PET-OMAD-S (machine-learned potential) run on molybdenum sulfide selenide, two-dimensional structure (remark: doubtful: the cell and its end members may not have kept one structure) finished: energy of mixing from MoSe2 and MoS2 as such sheets = -3.294 meV/atom
HSE06@PBE run on cubic perovskite cesium tin fluoride finished: computed band gap = 2.23 eV
DFT-r2SCAN run on SbGaSe₂Te (R3m), two-dimensional structure, number of layers: 3 finished: density of states at the Fermi level = 0.121 states/eV per atom
DFT-PBE run on PdNiGeSi (Pmc2₁) finished: density of states within about 0.2 eV of the Fermi level = 0.295 states/eV per atom
DFT-PBEsol run on yttrium scandate (R3c), neutral V_Y, supercell size: 30 atoms, reference: pure elements finished: defect formation energy = 13.47 eV
DFT-PBE run on rhombohedral aluminum carbide(101̄1) surface, 11.5 Å thin film finished: surface energy = 1.46 J/m2
MS2 run on ordered GaP₀.₂₅As₀.₇₅ (Cm) (remark: doubtful: it includes the strain energy of another functional's geometry) finished: energy of formation = -0.35 eV/atom
DFT-PBE run on antiperovskite Sr₃NSb (Pm3̄m) finished: lattice constant a = 5.216 Å, density = 4.665 g/cm³, mean distance to the nearest neighbour = 2.824 Å, mean distance from Sb to its 12 nearest neighbours = 3.688 Å; vs measured: a = 5.173 Å (Guinier powder XRD)